Calculated properties

Ti4AlSi3 (I4/mmm) was studied in DFT (PBE), where its formation energy from the elements equals -0.50 eV per atom.
Within DFT (PBEsol), Hf-site Ta in ordered Hf0.25Ti0.75Si (Pm) (1 in 4) is found to have a density of states N(E) averaged over approximately EF ± 0.4 eV of 0.381 states/eV per atom.
Within DFT (PBEsol), Si4C3Ge (010) (Cm) (6.4 Å film) is found to have an ionization potential of 4.92 eV.
Within DFT (PBEsol), O-site N (4-fold site) in NaLiNb2O6 (R3) (1 in 24) is found to have a calculated largest eigenvalue gap in the neighborhood of the Fermi level of 1.768 eV and a calculated energy separation between the highest filled and lowest empty states of 0.268 eV.
In2GaP2As (010) (Imm2) (18.4 Å film) was studied in HSE06@PBE, where its calculated band-gap energy equals 1.47 eV.
Within DFT (PBEsol), C11b niobium disilicide (001) (16.3 Å film) is found to have a density of states N(E) averaged over approximately EF ± 0.2 eV of 0.322 states/eV per atom.
Within AM05, neutral N in an interstitial position in hexagonal niobium diboride (24-atom cell, Nb-rich) (remark: doubtful: it includes the strain energy of another functional's geometry) is found to have an E_f of 4.25 eV.
Within MACE-MPA-0 (machine-learned potential), NbW4 (Fmmm) is found to have a GH of 127.0 GPa and a Hill-averaged Young's modulus of 337.6 GPa.
Within PBE+D3(BJ), a sheet of BiInSb2Te6 (Cm) (2 layers) (remark: doubtful) is found to have a conduction band minimum below the vacuum level of 4.81 eV.
Measurements on Mg2SiO4 (Fd-3m) find a volume of 9.36 Å³/atom (diffraction). Within DFT (PBEsol), ringwoodite (magnesium orthosilicate) is found to have an atomic volume of 9.5 Å3/atom.
Within PBE+D3(BJ), ordered Hf0.5Zr0.5S2 (P21/m) is found to have a calculated band-gap energy of 0.72 eV.
Ta substituting for Hf (site 1 of 2) in Hf2Si3C5 (Cm) (1 in 6) was studied in r2SCAN meta-GGA (remark: doubtful), where its lattice constant c equals 13.69 Å.
Within PET-OMAD-S (machine-learned potential), ScInAlN3 (11-20) (P3m1) (7.9 Å film) is found to have a surface energy per unit area of 2.23 J/m^2.
Experimentally, LiGaO2 (Pna21) has a band gap of 5.6 eV (powder, optical band gap). Within HSE06@PBE, α-lithium gallate is found to have a calculated band-gap energy of 5.73 eV.
cesium hexabromoselenate (111) (Fm-3m) (6.2 Å film) was studied in PET-MAD-S 1.6 (machine-learned potential), where its surface energy per unit area equals 0.09 J/m^2.
ordered GeSe0.5Te0.5 (010) (Cm) (4.0 Å film) was studied in HSE06 hybrid DFT, where its ionization potential equals 5.27 eV.
Within rev-vdW-DF2, the (001) surface of η-AuSn4 (Ccce) (6.7 Å film) (remark: doubtful: it includes the strain energy of another functional's geometry) is found to have a surface energy per unit area of 0.59 J/m^2.
PbSnS2 (10-10) (R-3m) (7.1 Å film) was studied in DFT-LDA (remark: doubtful: it includes the strain energy of another functional's geometry), where its surface energy per unit area equals 0.46 J/m^2.
A sheet of Zr2Te2P was studied in DFT-LDA, where its calculated band-gap energy equals 0.00 eV.
A neutral Hf vacancy in ordered Hf0.5Zr0.5C (R-3m) (28-atom cell) was studied in DFT (PBEsol), where its mean outward relaxation of the nearest neighbours around the defect equals 0.117 Å and its maximum host-atom displacement equals 0.119 Å.
Sn-site Sc in ordered Sn0.25Si0.75C (P3m1) (under +1.5% of biaxial strain in the (0001) plane (on the ordered crystal's own axes), 1 in 4) was studied in DFT-LDA (remark: doubtful: it includes the strain energy of another functional's geometry), where its substitutional energy equals -0.57 eV.
Al2Cu (P-3m1) was studied in DFT (PBE), where its density of states N(E) averaged over approximately EF ± 0.4 eV equals 0.267 states/eV per atom.
Within r2SCAN meta-GGA, neutral B in an interstitial position in Zr5Al2C3 (C2/m) (30-atom cell) is found to have a density of states N(E) averaged over approximately EF ± 0.4 eV of 0.269 states/eV per atom.
Li2ClBr (P3m1) was studied in PET-MAD-S 1.6 (machine-learned potential), where its atomic volume equals 22.7 Å3/atom.